DFT results

When BaSb2O6 [P-31m] is calculated with HSE06@PBE, the theoretical largest eigenvalue gap in the neighborhood of the Fermi level is 4.735 eV and the theoretical HOMO-LUMO energy gap ΔE_HL is 4.735 eV.

When the (001) surface of GeSiO4 [P2_1/c, no. 14] (4.7 Å film) is calculated with DFT (PBE), the mean nearest-neighbour distance is 1.662 Å, the film thickness measured between the outermost atomic centers is 4.029 Å and the smallest interatomic separation is 1.620 Å.

When tetradymite-type Sb2SeTe2 is calculated with HSE06+D3(BJ) (remark: doubtful: the step to a band edge, which was taken from another method's bands, may not hold here), the theoretical band gap is 0.00 eV. Experimentally, Sb2SeTe2 (R-3m) has a band gap of 0.34 eV (296 K, optical transmission).

When SnCa6GeO2 [Fm-3m, no. 225] is calculated with DFT (PBE), the bulk modulus K is 55 GPa.